{"compound": "orthorhombic EuCdGeS4", "space_group": "Ama2", "experiment": "band gap = 2.5 eV", "method": "r²SCANh", "calculated band gap [eV]": 1.45}